GW (G0W0 from r²SCAN) predicts that fergusonite NbHoO₄ (remark: 4f levels left out) has a calculated band gap of 5.77 eV. When it is measured, the band gap is 4.93 eV (monoclinic fergusonite, powder, UV-vis diffuse reflectance).

r2SCAN predicts that Cs3Sc8Th3Se16 (R-3m) has a shear modulus of 27 GPa and a Young's modulus of 68 GPa.

r²SCAN+rVV10 predicts that LiAgIn2Se4 (P2/m) has a net magnetic moment of 0.00 μB/atom.

r²SCAN+U+rVV10 predicts that the (10-14) surface of MgVO2 (R-3m) has an ionization energy of 2.26 eV.

PBEsol against the same mixture relaxed again gives Fe₃Ta (P6₃/mmc, No. 194) (compare: mixture) an energy in PBEsol above the mixture of its competing phases of 156 meV per atom.

r²SCAN+rVV10 predicts that Y₂CsAsTe₂ (P-3m1, No. 164) has a volume of 33.2 Å³/atom.

r²SCAN+rVV10 predicts that CdOHCl (P6₃mc, No. 186) has a hole self-trapping energy of 0.45 eV and a depth of the self-trapped hole's level of 2.10 eV.

r2SCAN gives a (11-23)-oriented surface of GaSc₃O₆ (R-3, No. 148) a surface energy of 1.45 J/m2.

r2SCAN predicts that Zn₂YNdAs₂O₂ (R3m, No. 160) has a formation energy of -2.01 eV/atom.

r2SCAN predicts that Ni₃Co₂P₃ (I4/mmm, No. 139) has a volume of 12.4 Å³/atom.

PBEsol predicts that Ce2Ta2C3 (C2/m) has a net magnetic moment of 0.00 μB/atom.

r2SCAN gives a (001)-oriented surface of ZrSc₂N₃ (I4/mmm, No. 139) a work function of 2.13 eV.

an optimally tuned hybrid (PBE-based) predicts that As₁₂SeS₈ (P-1, No. 2) has a tuned share of exact exchange at short range of 30.7 % and a spread of the Wannier function that it's tuned on of 4.22 Å².

HSE06+D3 gives Sn₃GaI₅Cl₄ (P-3, No. 147) a calculated least direct gap of 2.67 eV, a calculated band gap with spin-orbit coupling of 2.47 eV, a density of 4.31 g/cm³ and an energy above competing phases of 49 meV/atom.

r²SCANh gives Mo₈PbBa₂₃O₄₈ (P1, No. 1) a formation energy of -2.74 eV/atom.

r2SCAN gives ordered Ba₀.₅Sr₀.₅Zr₀.₅Ti₀.₅N₂ (P4mm, No. 99) a volume of 16.4 Å³/atom.